First-principles data

(010)-oriented intermetallic Cu<sub>4</sub>ZnAl surface (space group No. 12), film thickness 5.2 Å / r2SCAN / calculated energy band gap: 0.0 eV
ScAu2Zn2Ga (space group P-3m1), (11-20) surface, 4.5 Å film / HSE06 / calculated energy band gap: 0.0 eV
intermetallic V<sub>4</sub>Mo, (0001) slab, parent-cubic {111} orientation, thickness of about 9 Å, with replacement of the outermost vanadium by titanium / r2SCAN+SOC / calculated energy band gap: 0.0 eV
(010)-oriented intermetallic YPt<sub>2</sub>In surface (space group No. 11), film thickness 8.7 Å / r2SCAN / calculated energy band gap: 0.0 eV
lead tin oxide PbSnO<sub>3</sub> (space group No. 167), (11-20) surface plane, film thickness 11.6 Å / r2SCAN+rVV10 / calculated energy band gap: 1.7 eV; vs measured: bulk PbSnO3 (Fd-3m): band gap = 2.8 eV (powder, UV-vis diffuse reflectance)
intermetallic Fe<sub>2</sub>CoPdNi<sub>2</sub>, (100) slab, ~11 Å thick, indexed on the ordered crystal's axes, outermost Ni replaced by Mn / HSE06 / calculated energy band gap: 0.0 eV
(0001)-oriented intermetallic RuNi<sub>2</sub>Cu<sub>2</sub> surface (space group No. 166), film thickness 10.2 Å / r2SCAN / calculated energy band gap: 0.0 eV
LaPdCd (space group P-62m), (10-10) surface, 6.6 Å film / r2SCAN+D3(BJ)-ATM+SOC / calculated energy band gap: 0.0 eV